Computed values

At the PET-OMAD-S (machine-learned potential) level, AlGaSb2 [P3m1] (remark: without LO-TO splitting) shows a maximum zone-center phonon frequency (no LO-TO splitting) of 310 cm-1.
At the PBE level, KNaPbN₂ [P-4m2] (uniaxially strained by -0.75% along [110]) shows a strain energy per atom of 0.451 meV per atom and a uniaxial stress (+ tensile, − compressive) of -0.729 GPa.
According to SCAN, Nb5P6 [P63/mcm] has a density of states within about 0.4 eV of the Fermi energy of 0.473 states/eV per atom.
According to PBE, Li₃Ag₃Sn₂ [R3m] (uniaxially strained by -0.5% along [1-100]) has an average volume per atom of 18 Å³ per atom.
At the PBE+D3(BJ) level, Sb₂Te₃ [R-3m] ((0001) biaxial strain, ε = -4.5%) (remark: without LO-TO splitting) shows a maximum zone-center phonon frequency (no LO-TO splitting) of 180 cm-1. In the lab, unstrained Sb2Te3 (rhombohedral, R-3m) shows a highest zone-centre phonon of 165 cm⁻¹ (Raman spectroscopy).
According to LDA, ZnTiRh₂ [Fm-3m] has an average volume per atom of 13 Å³ per atom.
According to r²SCAN, Na [I4/mmm] has an average volume per atom of 38 Å³ per atom. As measured, Na (Im-3m) has a volume of 39.49 Å³/atom (293 K, diffraction).
At the HSE03 level, ZnTlGaO₄ [R3m] shows a calculated bandgap energy of 1.5 eV.
At the PBEsol level, Al3PAsSb [P3m1] (-4.5% biaxial strain in the (0001) plane, other dimensions held) shows a strain energy per atom of 54.02 meV per atom and an average in-plane normal stress (+ tensile, − compressive) of -8.682 GPa.
At the rVV10 level, wurtzite CdSe [P6₃mc] shows a calculated bandgap energy of 0.3 eV. Experiment gives CdSe (P63mc) a band gap of 1.7 eV (300 K).
According to PBEsol, CeIr₃B₂ [P6/mmm] (constrained to the LuIr₃B₂ lattice) has a magnetic moment of 0.1 μB per atom.
According to PBEsol+SOC, α-Sn [Fd-3m] has a density of states within about 0.2 eV of the Fermi energy of 0.070 states/eV per atom.